DFT results

Cu2MnGeS4 [I-42m]
functional: DFT-r2SCAN
calculated largest Eg near the Fermi energy: 0.621 eV
calculated HOMO-LUMO gap: 0.621 eV
experiment: Cu2MnGeS4 (Pmn21): band gap = 2.21 eV

cubic potassium barium cobalt hydride (KBaCoH6) [F-43m, cubic], neutral vacancy on the H sublattice (V_H), 36-atom supercell
functional: r²SCANh
calculated largest Eg near the Fermi energy: 2.272 eV
calculated HOMO-LUMO gap: 2.272 eV
total spin moment per cell: 1 Bohr magnetons
max. atomic spin moment ms: 0.808 Bohr magnetons

braggite (PdPt3S4), neutral Pd-on-S antisite defect (Pd_S), 32-atom supercell
functional: N12
calculated largest Eg near the Fermi energy: 0.296 eV
calculated HOMO-LUMO gap: 0.296 eV

Rb2TeBr4I2 [I4/m], neutral I vacancy, 36-atom cell
functional: HISS
calculated largest Eg near the Fermi energy: 1.672 eV
calculated HOMO-LUMO gap: 1.672 eV
total spin moment per cell: 1 Bohr magnetons
max. atomic spin moment ms: 0.361 Bohr magnetons

orthorhombic francium thallium iodide (FrTl3I4) [Cmmm, orthorhombic], Zn substitutional on Tl (Zn_Tl) (site 1 of 2), 1/12 substitution
functional: r²SCAN+rVV10
calculated largest Eg near the Fermi energy: 1.630 eV
calculated HOMO-LUMO gap: 0.593 eV

cubic cesium indium chromium bromide (Cs2InCrBr6) [Fm-3m, cubic]
functional: DD-RSH-CAM
remark: not the ground state
calculated largest Eg near the Fermi energy: 2.279 eV
calculated HOMO-LUMO gap: 2.279 eV
max. atomic spin moment ms: 3.121 Bohr magnetons

triclinic AlPS3Se [P1, triclinic], Cl substitutional on S (Cl_S) (site 2 of 3), 1/18 substitution
functional: DFT-PBEsol
remark: doubtful
calculated largest Eg near the Fermi energy: 0.695 eV

tetragonal silver cadmium indium selenide (AgCd2InSe4) [I-42m, tetragonal], Zn substitutional on Ag (Zn_Ag), 1/4 substitution
functional: DFT-r2SCAN
calculated largest Eg near the Fermi energy: 0.604 eV
calculated HOMO-LUMO gap: 0.000 eV

RbTlCdSe2 [C2/m], Pb substituting for Tl, 16.7% Pb
functional: DFT-PBEsol
calculated largest Eg near the Fermi energy: 0.985 eV
calculated HOMO-LUMO gap: 0.000 eV

Na3TeH [Pm-3m], Sb substituting for Te, 1 in 8
functional: DFT-HSE06
remark: doubtful: the k-mesh, or the interpolation on it, may be too coarse
calculated largest Eg near the Fermi energy: 1.872 eV
max. atomic spin moment ms: 0.430 Bohr magnetons

tetragonal indium gallium antimonide (In5Ga2Sb7) [I-4m2, tetragonal], Bi substitutional on Sb (Bi_Sb) (site 3 of 4), 1/14 substitution
functional: PBEsol0
calculated largest Eg near the Fermi energy: 0.842 eV
calculated HOMO-LUMO gap: 0.842 eV

triclinic ordered CdS0.5Se0.5 [P-1, triclinic], Cl substitutional on S (Cl_S) (site 1 of 2), 1/9 substitution
functional: DFT-HSE06
calculated largest Eg near the Fermi energy: 0.687 eV
calculated HOMO-LUMO gap: 0.000 eV

tetragonal ordered Sn0.1Ge0.3Si0.6 [I-4m2, tetragonal], B substitutional on Si (B_Si) (next to 2 Ge and 2 Si), 1/30 substitution
functional: DFT-HSE06
calculated largest Eg near the Fermi energy: 0.610 eV
calculated HOMO-LUMO gap: 0.000 eV

SnPtO4 [P2/m], neutral Sn vacancy, 24-atom cell
functional: DD-RSH-CAM
calculated largest Eg near the Fermi energy: 1.568 eV
calculated HOMO-LUMO gap: 1.568 eV
max. atomic spin moment ms: 0.806 Bohr magnetons

monoclinic ordered Mg0.25Zn0.75S0.5Te0.5 [Pm, monoclinic]
functional: DFT-HSE06
calculated largest Eg near the Fermi energy: 1.677 eV
calculated HOMO-LUMO gap: 1.677 eV

rhombohedral cesium rubidium tin oxide (CsRbSn2O3) [R-3m, rhombohedral], P substitutional on O (P_O), 1/12 substitution
functional: DFT-PBEsol
calculated largest Eg near the Fermi energy: 0.704 eV
calculated HOMO-LUMO gap: 0.000 eV

HfSeTe, neutral vacancy on the Hf sublattice (V_Hf) (next to 3 Se and 3 Te) in a sheet, 27-atom supercell
functional: DFT-HSE06
calculated largest Eg near the Fermi energy: 0.802 eV

rhombohedral calcium manganese nickel oxide (Ca3MnNiO6) [R-3c, rhombohedral]
functional: DFT-HSE06
remark: not the ground state
calculated largest Eg near the Fermi energy: 4.133 eV
calculated HOMO-LUMO gap: 4.133 eV
max. atomic spin moment ms: 2.718 Bohr magnetons
experiment: ordered moment = 2.2 μB (for Mn, neutron powder diffraction)

rhombohedral lithium lanthanum iron oxide (LiLa2FeO6) [R-3, rhombohedral], Si substitutional on Fe (Si_Fe), 1/4 substitution
functional: DFT-HSE06
remark: not the ground state
calculated largest Eg near the Fermi energy: 1.913 eV
calculated HOMO-LUMO gap: 0.613 eV
total spin moment per cell: 10 Bohr magnetons
max. atomic spin moment ms: 2.704 Bohr magnetons

tetragonal CdIn2GeAs4 [I-42m, tetragonal], Sb substitutional on Ge (Sb_Ge), 1/4 substitution
functional: mTASK
calculated largest Eg near the Fermi energy: 0.320 eV
calculated HOMO-LUMO gap: 0.000 eV

monoclinic cesium rubidium silver antimonide (CsRbAgSb) [P2_1/m, monoclinic]
functional: DD-r²SCANH
calculated largest Eg near the Fermi energy: 2.124 eV
calculated HOMO-LUMO gap: 2.124 eV

monoclinic ZnAs2, Ni substitutional on Zn (Ni_Zn) (site 1 of 2), 1/8 substitution
functional: HISS
remark: doubtful: the moment doesn't fit the electron count, so bands are partly filled on this k-mesh
calculated largest Eg near the Fermi energy: 0.535 eV
calculated HOMO-LUMO gap: 0.000 eV
total spin moment per cell: 0.753 Bohr magnetons
max. atomic spin moment ms: 0.800 Bohr magnetons
experiment: undoped ZnAs2 (monoclinic, P21/c): band gap = 1.05 eV (exciton optical spectroscopy)

trigonal Ga12Al9GeP20 [P3, trigonal]
functional: r²SCAN+rVV10
calculated largest Eg near the Fermi energy: 1.656 eV
calculated HOMO-LUMO gap: 0.000 eV

rhombohedral potassium strontium chromium oxide (K2SrCr2O8) [R-3m, rhombohedral], neutral vacancy on the O sublattice (V_O) (2-fold site), 52-atom supercell
functional: DFT-HSE06
remark: doubtful: the cell's symmetry or starting geometry may have kept it from a lower structure
calculated largest Eg near the Fermi energy: 1.771 eV
calculated HOMO-LUMO gap: 1.081 eV